According to GGA-PBEsol, AlGa₂InAs₄ (Cm, no. 8) has a ΔHf of -0.29 eV atom⁻¹.
At the r2SCAN+rVV10 level, ordered SnS₀.₂₅Se₀.₇₅ (Pm, no. 6) shows an electron band mass of 0.27 m0.
At the GGA-PBE level, V3CrP3 (C2/m) shows a ΔHf of -0.76 eV atom⁻¹.
At the r2SCAN+D3(BJ) level, α-SnO (P4/nmm) (+2.4% biaxial strain in the (001) plane) shows a cell parameter a of 3.891 Å, a c lattice constant of 4.688 Å, a D_calc of 6.302 g cm⁻³, a mean nearest-neighbour distance of 2.245 Å, a smallest first-neighbour distance of tin of 2.245 Å and a maximum first-shell Sn–neighbour separation r_max of 2.245 Å. Measurements on unstrained SnO (P4/nmm) find a = 3.8, c = 4.84 Å and a density of 6.45 g/cm³ (given as specific gravity).
At the GFN1-xTB (tight binding) level, silver iodide-IV (+1.5% biaxial strain in the (001) plane) (remark: doubtful: it relaxed to a cell whose proportions differ from the given one's by over 8%) shows a minimum optical phonon frequency ω_min at the Γ point (imaginary modes negative) of -33.56 cm^-1.
According to GGA-PBEsol, MoW2Se9 (Cmmm) has an incompressibility of 59 GPa.
At the PBE+D3(BJ) level, BiSbS₃ (Cm, no. 8) shows a d_avg (S site to first-shell neighbours) of 2.820 Å.
At the PET-OMat-S (machine-learned potential) level, Ti₃HfCN₃ (Amm2, no. 38) shows a Voigt–Reuss–Hill shear modulus of 160.7 GPa and a Young's modulus E in the Hill approximation of 397.9 GPa.
According to HSE06@PBE, Pb2InSbO6 (P4/mmm) (on the lattice of Pb2GaSbO6) has a calculated E_gap of 2.38 eV.
According to GGA-PBE, L12 TiZn3 (Pm-3m) (remark: without LO-TO splitting) has a highest Γ-point phonon frequency of 260 cm^-1.
According to GGA-PBEsol, InGa4AlN6 (Cm) (-2% biaxial strain in the (010) plane) has a calculated E_gap of 1.74 eV.
According to r²SCAN, VCo₃AsO₈ (C2/m, no. 12) has a largest local spin magnetic moment μ_spin of 2.690 μ_B.
At the GGA-PBEsol level, Ni3Fe (R-3m) (-0.5% biaxial strain in the (11-20) plane) shows a DOS within ~0.2 eV of EF of 1.208 states/eV per atom, a mean carrier speed at the Fermi energy of 2.685 10⁵ m/s, a spin polarisation of the electronic states near the Fermi level of -64.27 %, a largest local spin magnetic moment μ_spin of 2.421 μ_B, an energy relative to the unstrained structure of 0.762 meV/atom and an average of the two in-plane principal stresses (tension taken as positive) of -2.145 GPa. As measured, unstrained Ni3Fe (Pm-3m) has an ordered moment of 2.97 μB (for Fe, neutron diffraction).
According to GGA-PBEsol, AuInSn2 (P4mm) (+1.5% biaxial strain in the (001) plane) (remark: doubtful: the k-mesh, or the interpolation on it, may be too coarse) has a DOS within ~0.2 eV of EF of 0.428 states/eV per atom and a mean carrier speed at the Fermi energy of 8.363 10⁵ m/s.
According to optB88-vdW, γ-germanium telluride has a calculated minimum vertical band gap of 0.770 eV.
At the GGA-PBEsol level, MgAlCH (P4/mmm, no. 123) (+0.75% uniaxial strain along [110]) shows a cell parameter a of 3.027 Å, a c lattice constant of 4.322 Å, a D_calc of 2.696 g cm⁻³, a mean nearest-neighbour distance of 2.128 Å, a smallest first-neighbour distance of aluminum of 2.128 Å and a maximum first-shell Al–neighbour separation r_max of 2.161 Å.
At the DFT-LDA level, potassium tetrafluorocuprate(II) (Fmmm, no. 69) (remark: not the ground state) shows a ΔHf of -2.59 eV atom⁻¹.
At the GW (G₀W₀@LDA) level, YSeH (P-6m2, no. 187) (+1% biaxial strain in the (0001) plane) shows a calculated E_gap of 2.17 eV.
At the GGA-PBE level, TmNiGe2 (Immm) shows a cell volume per atom of 17.4 Å³/atom.
According to r²SCAN, Re3B (Cmcm) (-1.5% biaxial strain in the (001) plane, other dimensions held) has a DOS within ~0.2 eV of EF of 0.533 states/eV per atom, an energy relative to the unstrained structure of 16.55 meV/atom and an average of the two in-plane principal stresses (tension taken as positive) of -14.61 GPa.
At the PW91 level, NiPdPtFe (Pmmm, no. 47) shows a net magnetic moment μ of 1.16 μ_B/atom.
At the r²SCAN level, TaPt3 (Pmmn) (-1% biaxial strain in the (001) plane) shows a cell parameter a of 4.544 Å, a unit-cell parameter b of 5.515 Å, a c lattice constant of 4.940 Å, a D_calc of 20.55 g cm⁻³, a mean nearest-neighbour distance of 2.757 Å and a smallest first-neighbour distance of platinum of 2.756 Å. In the lab, TaPt3 (Pmmn) shows a = 4.56, b = 5.538, c = 4.874 Å (diffraction, on the paper's own axes).
According to GGA-PBEsol, Co (Fm-3m) has a net magnetic moment μ of 1.56 μ_B/atom. In experiments on it, the net moment is 1.75 μB/atom (extrapolated to 0 K, by extrapolation from cubic alloys).
According to PBE+D3(BJ), As (Cmce) (at 2 GPa) has a minimum optical phonon frequency ω_min at the Γ point (imaginary modes negative) of -35.97 cm^-1.